DFT results

At the B3LYP level, monoclinic WO2 shows a theoretical lowest direct bandgap of 0.75 eV.

According to r2SCANh, defect chalcopyrite Ga2ZnS4 [I-4, tetragonal] has a theoretical lowest direct bandgap of 3.59 eV.

According to GGA-PBEsol, tetragonal SrO2 [I4/mmm, tetragonal] has a theoretical lowest direct bandgap of 2.75 eV.

At the G0W0 from r2SCAN, plus r2SCAN's shift by spin-orbit coupling level, LiGaS2 [Pna21] (on the r2SCAN structure) shows a theoretical lowest direct bandgap of 4.89 eV. As measured, it has a band gap of 3.93 eV (300 K, optical absorption).